ScAs2S4I (No. 123), at the lattice parameters of ScSb2S4I by r2SCAN+rVV10 -> D(E) averaged from about 0.2 eV below to about 0.2 eV above E_F 0.567 states/eV per atom
HfSiCN (No. 160) by LDA -> D(E) averaged from about 0.2 eV below to about 0.2 eV above E_F 0.254 states/eV per atom, ⟨v_F⟩ 6.519 10⁵ m/s
rock salt ZrN (No. 225) by r2SCAN -> D(E) averaged from about 0.2 eV below to about 0.2 eV above E_F 0.327 states/eV per atom, ⟨v_F⟩ 10.39 10⁵ m/s, free-carrier plasma energy averaged over all directions 8.903 eV, ρ_0λ averaged over transport directions 6.694 10⁻¹⁶ Ω m² [expt.: ZrN (Fm-3m): plasma energy 8.07 eV (at room temperature, by spectroscopic ellipsometry, on an epitaxial film)]
D023 HfAl3, under 2.5 GPa pressure by LAK -> D(E) averaged from about 0.2 eV below to about 0.2 eV above E_F 0.265 states/eV per atom